AsGa₆N₅ [P31m, #157]; r²SCAN0; calculated E_g^dir 3.073 eV
AlIn₆Sb₇ [I4̄m2, #119]; r²SCAN; calculated E_gap 0.26 eV
Al₅As₃InP₃ [P3m1, #156]; GGA-PBEsol; CBM effective mass 0.33 m_0
SeSnTeZn [Pm, #6]; SevenNet-l3i5 (machine-learned potential) (remark: without LO-TO splitting); ω_max(Γ) 203 cm⁻¹
solid hydrogen peroxide (HO) [P4₁2₁2, #92], at 8 GPa; DD-RSH-CAM; calculated E_gap 10.90 eV
β-silicon nitride, -2% uniaxial strain along [0001]; SG4; mean atomic volume 10.3 Å³/atom; vs observed: unstrained Si3N4 (P63/m): volume = 10.40 Å³/atom (295 K, diffraction)
Al₂As₃BiIn₂ [Pmm2, #25]; GGA-PBEsol; density of states N(E) averaged over approximately E_F ± 0.2 eV 0.038 states/eV per atom; VRH shear modulus G 26.60 GPa; aggregate Young's modulus Y (VRH) 68.86 GPa; Hill-averaged Poisson ratio 0.294; longitudinal wave speed c_L in a polycrystal 4.103 km s⁻¹; v_t (polycrystal) 2.215 km s⁻¹
MoNb₂W [Pmmm, #47]; r²SCAN; mean atomic volume 16.7 Å³/atom
AlGa₃P₃Sb [Pm, #6], on the lattice of Ga3AlSbAs3; GGA-PBEsol (remark: doubtful: the gap is so narrow that the bands may be crossed or inverted); calculated E_gap 0.11 eV
AlSb [P63/mmc]; GGA-PBEsol (remark: without LO-TO splitting); ω_max(Γ) 285 cm⁻¹; vs observed: AlSb (F-43m): highest zone-centre phonon = 319 cm⁻¹ (infrared reststrahlen reflectivity)
La₂MgO₆Si [I4/m, #87]; MACE-MPA-0 (machine-learned potential); lowest optical-branch frequency at the BZ center (negative for an imaginary mode) -59.95 cm⁻¹
CdO₄Zn₃ [P4̄m2, #115]; GGA-PBEsol (remark: without LO-TO splitting); ω_max(Γ) 521 cm⁻¹
HgPb₅Se₆ [C2/m, #12]; HSE; calculated E_g^dir 1.204 eV
Al₃Pd₂Sn [Pn3̄m, #224]; DFT-LDA (remark: doubtful: it includes the strain energy of another functional's geometry); energy relative to the composition-weighted average of PdAl₂ and PdSn₂ in their Fm3̄m forms 21.07 meV per atom
Br₃INV [P1̄, #2]; DFT-LDA (remark: doubtful); CBM effective mass 3.55 m_0
In3Al5P6As2 [R3m]; r²SCAN+rVV10 (remark: doubtful: it includes the strain energy of another functional's geometry); formation energy -0.53 eV atom⁻¹